First-principles data

Task: estimate the r2SCAN meta-GGA result for Ti₂CoAl₂ in I4mm, no. 107.
Answer: cell volume per atom 14.4 Å³ per atom

Q: What does DFT (PBEsol) give for MgSn2HgTe4 in P2/m?
A: The lowest Γ-point phonon frequency excluding acoustic modes (imaginary reported as negative) is 29.36 cm^-1.

Q: What does rVV10 give for ZrTiPtSe₆ in P3m1, no. 156?
A: The formation energy is -0.90 eV per atom.

Task: estimate the r2SCAN meta-GGA result for ScPtRh₂ in P4/mmm, no. 123 (at a pressure of 10 GPa).
Answer: cell volume per atom 14.5 Å³ per atom

Task: estimate the DFT (PBEsol) result for ordered Ga₀.₅Al₀.₅N in P4/mmm, no. 123 (uniaxial ε_[100] = +3%, ε⊥ = 0).
Answer: calculated VBM–CBM gap 0.85 eV

Task: estimate the PET-OMat-S (machine-learned potential) result for Cd2Zn2SeTe3 in P3m1 (remark: without LO-TO splitting).
Answer: highest optical phonon frequency at Γ 184 cm^-1

Q: What does r2SCAN meta-GGA give for LiAgSe in Pmn2₁, no. 31?
A: The cell volume per atom is 20.1 Å³ per atom.

Task: estimate the MS2 result for LaSbO₃ in R3m, no. 160.
Answer: average electron effective mass 0.77 m_0

Q: What does r2SCAN meta-GGA give for Sr2Ca2SiGeO8 in C2?
A: The frequency of the highest optical mode at Γ in the computed cell is 895.0 cm^-1 and the formation energy referenced to the F222 phases of Sr₄SiGeO₈ and Ca₄SiGeO₈ is -1.778 meV/atom.

Task: estimate the DFT (PBEsol) result for InNbO₄ in F4̄3m, no. 216.
Answer: K0 75 GPa
Measurements on InNbO4 (P2/c) find a bulk modulus of 179 GPa (powder, synchrotron X-ray diffraction under pressure).

Task: estimate the DFT (PBEsol) result for AgCu₈ in I4/mmm, no. 139 ((001) biaxial strain, ε = +0.8%) (remark: doubtful: the k-mesh, or the interpolation on it, may be too coarse).
Answer: density of states N(E) averaged over approximately EF ± 0.2 eV 0.301 states/eV per atom

Q: What does HSE06 hybrid DFT give for TiMo in I4/mmm, no. 139?
A: The calculated VBM–CBM gap is 0.00 eV.

Q: What does HSE06 hybrid DFT give for Co₂SbAsS₂ in P2₁, no. 4 (uniaxial ε_[001] = +3%, ε⊥ = 0) (remark: without LO-TO splitting)?
A: The highest optical phonon frequency at Γ is 392 cm^-1.

Q: What does HSE06 hybrid DFT give for Ba₄SbICl₄ in Cm, no. 8?
A: The calculated VBM–CBM gap is 2.25 eV.

Q: What does HSE06 hybrid DFT give for NiCuTe in F4̄3m, no. 216 ((001) biaxial strain, ε = -1%) (remark: without LO-TO splitting)?
A: The highest optical phonon frequency at Γ is 222 cm^-1.

Task: estimate the rSCAN result for IrPdCuGa in F4̄3m, no. 216 ((001) biaxial strain, ε = +2%).
Answer: density of states N(E) averaged over approximately EF ± 0.2 eV 0.324 states/eV per atom, Fermi velocity averaged over the Fermi surface 6.147 10⁵ m/s, E_strained − E_unstrained 6.750 meV/atom and average in-plane stress (tensile positive) 4.122 GPa

Task: estimate the HSE06 hybrid DFT result for K2BaTa2O7 in I4/mmm (remark: without LO-TO splitting).
Answer: highest optical phonon frequency at Γ 835 cm^-1

Task: estimate the HSE06 hybrid DFT result for FeCu₂Sn₄ in I4/mmm, no. 139 (remark: without LO-TO splitting).
Answer: highest optical phonon frequency at Γ 185 cm^-1

Task: estimate the r2SCAN meta-GGA result for YAuIn in P6̄2m, no. 189 (at the lattice parameters of YPdIn) (remark: doubtful).
Answer: density of states N(E) averaged over approximately EF ± 0.2 eV 0.295 states/eV per atom

Q: What does B1WC give for TlGaAl3As5 in Imm2?
A: The calculated VBM–CBM gap is 1.29 eV.

Task: estimate the rVV10 result for ScSbSe₃ in P2₁/m, no. 11.
Answer: K0 34 GPa

Q: What does AM05 give for Ta₂W₃CN₄ in P3m1, no. 156?
A: The cell volume per atom is 10.3 Å³ per atom.

Q: What does DFT (PBEsol) give for K₅AuBr₄ in C2/m, no. 12?
A: The cell volume per atom is 35.4 Å³ per atom.

Q: What does rigid-ion Morse (force field) give for Ba3SrO4 in Pm-3m?
A: The cell volume per atom is 19.9 Å³ per atom.

Q: What does PET-OMat-S (machine-learned potential) give for Rb₂PBr₅ in I4mm, no. 107 (remark: without LO-TO splitting)?
A: The highest optical phonon frequency at Γ is 365 cm^-1.

Q: What does r2SCAN meta-GGA give for NiSn₄ in I4/mmm, no. 139 ((001) biaxial strain, ε = -2.4%)?
A: The out-of-plane strain normal to (001) is 0.944 %.

Q: What does DFT (PBEsol) give for RuCu₂ in I4/mmm, no. 139?
A: The basal-plane ρλ is 4.808 10⁻¹⁶ Ω m² and the out-of-plane (c-axis) ρλ product is 16.71 10⁻¹⁶ Ω m².

Task: estimate the MACE-MPA-0 (machine-learned potential) result for Mn₂Ge in P6₃/mmc, no. 194 (+1.5% shear deformation between [0001] and [112̄0]).
Answer: E_strained − E_unstrained 0.345 meV/atom and tangential stress 0.564 GPa

Q: What does r2SCAN meta-GGA give for Mg₃BN₃ in P4/mmm, no. 123 ((001) biaxial strain, ε = +3%)?
A: The cell volume per atom is 11.1 Å³ per atom.
When unstrained Mg3BN3 (P63/mmc) is measured, the volume is 12.46 Å³/atom (diffraction).

Task: estimate the PET-OMAD-S (machine-learned potential) result for Ga₅AlAs₄Sb₂ in P3m1, no. 156.
Answer: lowest Γ-point phonon frequency excluding acoustic modes (imaginary reported as negative) 30.46 cm^-1, mean κ_lat (T = 300 K) 15.25 W m⁻¹ K⁻¹, lattice thermal conductivity κ⊥ (normal to c) at 300 K 17.51 W m⁻¹ K⁻¹, lattice thermal conductivity κL along c at 300 K 10.72 W m⁻¹ K⁻¹ and directionally averaged lattice thermal conductivity at 300 K without isotope scattering 15.48 W m⁻¹ K⁻¹

Task: estimate the RPA@r2SCAN result for Ir₃Pt in P4/mmm, no. 123.
Answer: formation energy 0.04 eV per atom

Q: What does r2SCAN meta-GGA give for V₂CuCS₂ in P3m1, no. 156?
A: The formation energy is -0.72 eV per atom.